Within DFT (PBEsol), CsTi<sub>2</sub>P<sub>2</sub> in I4/mmm is found to have a density of 3.792 g/cm³, a mean distance to the nearest neighbour of 2.703 Å, a lattice constant a of 4.191 Å, a lattice constant c of 14.49 Å and a mean distance from the Ti site to its 4 nearest neighbours of 2.425 Å.
Mg<sub>3</sub>Be<sub>3</sub>Zn<sub>2</sub>S<sub>8</sub> in C2/m (at 2 GPa) was studied in DFT (PBE), where its electron effective mass equals 0.58 m_e.
Within DFT (PBE), LiAg2Al in P4/mmm (+1.5% biaxial strain in the (001) plane) is found to have a density of states within about 0.2 eV of the Fermi level of 0.259 states/eV per atom, a mean Fermi velocity of 11.88 10⁵ m/s and a mean in-plane stress, positive in tension of 1.863 GPa.
ZnS in P6<sub>3</sub>mc (+4.5% biaxial strain in the (0001) plane) was studied in DFT (PBEsol), where its strain normal to the (0001) plane equals -2.719 %.
Within PET-OMat-S (machine-learned potential), FePb<sub>2</sub>TaO<sub>6</sub> in Fm-3m (-3% uniaxial strain along [001]) (remark: not the ground state) is found to have an energy relative to the unstrained cell of 6.918 meV/atom and a uniaxial stress, positive in tension of -6.408 GPa.
Within DFT (r2SCAN), SrFe<sub>2</sub>Ta<sub>2</sub>O<sub>9</sub> in Cmc2<sub>1</sub> is found to have a magnetic moment of 0.00 μB/atom.
Cu was studied in DFT (PBEsol), where its volume equals 11.3 Å³/atom. In the lab, it shows a volume of 11.79 Å³/atom (293 K, diffraction).
KMnBi in P4/nmm was studied in DFT (PBEsol), where its density equals 5.697 g/cm³, its mean distance to the nearest neighbour equals 3.034 Å, its lattice constant a equals 4.612 Å, its lattice constant c equals 8.306 Å and its mean distance from the Bi site to its 4 nearest neighbours equals 2.803 Å. Experiment gives it a = 4.747 Å (295 K, neutron powder diffraction).
Within HSE06@PBE, ordered Sn<sub>0.5</sub>Ge<sub>0.5</sub>Se in Pmn2<sub>1</sub> is found to have a theoretical band gap of 0.92 eV.
NiCoB<sub>2</sub> in P2<sub>1</sub>/m was studied in MACE-MPA-0 (machine-learned potential), where its lowest optical phonon at the zone centre (negative if imaginary) equals 156.3 cm⁻¹.
half-Heusler TiCoSb was studied in DFT (PBEsol) (remark: without LO-TO splitting), where its highest zone-center phonon equals 265 cm-1. In experiments on it, the highest zone-centre phonon is 264 cm⁻¹ (half-Heusler, 300 K, Raman spectroscopy).
BaScInSi<sub>2</sub> in Cmmm (-2.4% biaxial strain in the (001) plane) was studied in DFT (PBE), where its lattice constant a equals 10.71 Å, its lattice constant b equals 11.77 Å, its lattice constant c equals 3.933 Å, its density equals 4.733 g/cm³, its mean distance to the nearest neighbour equals 2.766 Å and its shortest distance from Sc to its first shell of neighbours equals 2.768 Å.
ScInGa<sub>2</sub>O<sub>6</sub> in R3 was studied in SevenNet-0 (machine-learned potential), where its lowest optical phonon at the zone centre (negative if imaginary) equals 135.3 cm⁻¹.
TiNbAl6 in P4/mmm was studied in PET-OMat-S (machine-learned potential), where its bulk modulus equals 111 GPa.
ordered MoS<sub>1.5</sub>Se<sub>0.5</sub> in P3m1 (at 1.5 GPa) was studied in r2SCAN+D3(BJ), where its theoretical band gap equals 0.78 eV. In the lab, MoS1.5Se0.5 (alloy, P63/mmc) shows an optical gap of 1.79 eV (1 layer, photoluminescence).
Within BLYP+D3(BJ), ZnO is found to have a lowest optical phonon at the zone centre (negative if imaginary) of 108.4 cm⁻¹.